Computed values

formula & space group & system & theory & remark & result & experimental value \\
\hline
Ag2H2PCl & #38 & - & PBE+D3(BJ) & - & average DOS within approximately ±0.2 eV of the Fermi level 0.070 states/eV per atom & - \\
CdMgZn2Te4 & Pmm2 & - & HSE06@PBE & - & calculated energy band gap 1.87 eV & - \\
K2AuAlI6 & P4/mmm & - & SevenNet-0 (machine-learned potential) & - & V/N 39.6 Å^3/atom & - \\
HfSi5N8 & #6 & +2.4% isotropic strain within the (001) plane & GGA-PBEsol & - & V/N 11.8 Å^3/atom & - \\
As2O3 & - & sheet & SevenNet-0+D3(BJ) (machine-learned potential) & without LO-TO splitting & ω_max(Γ) 750 cm⁻¹ & - \\
ilmenite-type ZnSnO3 & #148 & +0.5% isotropic strain within the (0001) plane & GGA-PBEsol & - & elastic strain energy 0.560 meV atom⁻¹; direction-averaged in-plane stress σ_ip (positive for tension) 1.752 GPa & - \\
Zr2Si3C5 & #160 & - & GGA-PBEsol & - & density 4.320 g/cm3; nearest-neighbor distance averaged over all atoms 1.966 Å; length of lattice vector a 3.247 Å; unit-cell parameter c 41.28 Å; average Zr-site bond length (4 nearest neighbors) 2.128 Å & - \\
ordered Cd0.25Hg0.25Zn0.5Se & #156 & - & PBE0 & - & calculated direct band gap 1.540 eV & - \\
NiHfF6 & #225 & - & DFT-LDA & - & net magnetic moment μ 0.25 μ_B/atom & - \\
K2IrF6 & #164 & - & GGA-PBEsol & - & V/N 14.8 Å^3/atom & volume = 15.00 Å³/atom (diffraction) \\
Cd2CrO4 & #139 & under 15 GPa & GGA-PBE & - & length of lattice vector a 3.593 Å; unit-cell parameter c 11.92 Å; density 7.351 g/cm3; nearest-neighbor distance averaged over all atoms 1.952 Å; minimum distance from Cr to its nearest neighbors 1.797 Å; first-shell Cr bond distance (max.) 1.967 Å & - \\
CoCu & #187 & - & SevenNet-0 (machine-learned potential) & - & V/N 11.4 Å^3/atom & - \\